First-principles data

We ran GGA-PBEsol on the (100) Co2 Fe1 Pd2 surface [C2/m, monoclinic] (10.9 Å thick layer) and found that its net magnetic moment is 1.43 μB per atom.

We ran mBJ on C substituting for N (site 1 of 2) in beta-Si3N4 [P63/m] (1 in 16) and found that its calculated gap between filled and empty levels is 2.294 eV.

When a sheet of orthorhombic SnSe [Pnma, orthorhombic] (N = 3 layers) is calculated with HSE06@PBE, the electron affinity is 3.44 eV. When SnSe (orthorhombic (GeS-type, Pnma)) is measured, the electron affinity is 4.03 eV ((100) face, photoemission plus optical absorption).

We ran GGA-PBEsol on a neutral In vacancy in Sc3InN4 [R-3m] (32-atom cell) (remark: doubtful) and found that its net spin moment of the cell is 0.278 μB and its largest spin moment on one atom is 0.027 μB.

We ran GGA-PBE on the (110) C2 Ta1 Ti1 surface [P4/mmm, tetragonal] (8.8 Å thick layer) (remark: doubtful: it includes the strain energy of another functional's geometry) and found that its surface energy is 1.45 J/m².

When the (112̄0) As1 Ga3 Sb2 surface [P3m1, trigonal] (6.4 Å thick layer) is calculated with revPBE, the ionization potential is 4.57 eV.

We ran rigid-ion Morse (force field) on the (010) ordered Ge₀.₅Si₀.₅O₂ surface [Cmmm, orthorhombic] (6.1 Å thick layer) and found that its surface energy is 1.68 J/m².

When TiTaSi4 [F222] is calculated with GGA-PBE, the density of states within about 0.4 eV of the Fermi level is 0.287 states/eV per atom.

We ran GGA-PBEsol on Au substituting for Ni in PdNi [P-6m2] (1 in 18) and found that its lattice constant a is 2.657 Å, its lattice constant c is 4.225 Å, its mean distance from the doped site to its 12 nearest neighbours is 2.704 Å and its change in volume per atom is 1.391 %.

We ran GGA-PBEsol on the neutral point defect V_Sn in ordered Sn₀.₂₅Si₀.₇₅ [Pmma, orthorhombic] (32-atom simulation cell) (remark: doubtful) and found that its density of states within about 0.4 eV of the Fermi level is 0.154 states/eV per atom.

When Nb1 Si8 Ti2 V1 [C222, orthorhombic] is calculated with GGA-PBE, the density is 4.606 g/cm³, the mean distance to the nearest neighbour is 2.519 Å, the lattice constant a is 8.231 Å, the lattice constant b is 8.543 Å, the lattice constant c is 4.760 Å and the mean distance from V to its 10 nearest neighbours is 2.640 Å.

We ran GGA-PBEsol on the neutral point defect V_Cu in Al3 Cu1 Ni2 [Cmmm, orthorhombic] (24-atom simulation cell) and found that its density of states within about 0.4 eV of the Fermi level is 0.321 states/eV per atom.

We ran DFT-LDA on the neutral point defect V_Ge in chalcopyrite ZnGeP₂ (pure-element reservoirs, 32-atom supercell) and found that its formation energy is 4.12 eV.

When the point defect Ga_Ge (site 7 of 10) in Ge5 Si1 [P3m1, trigonal] (2.5% Ga substitution) is calculated with DFT-LDA (remark: doubtful), the net spin moment of the cell is 0.000 μB and the largest spin moment on one atom is 0.000 μB.

We ran BLYP on Ca1 Cd1 Mg1 S3 [P6̄2m, hexagonal] and found that its hole mass (harmonic mean over directions) is 0.734 m_e.

When the (112̄0) ordered AlP₀.₄As₀.₆ surface [R3m, rhombohedral] (6.0 Å thick layer) is calculated with GGA-PBE, the ionization potential is 5.42 eV.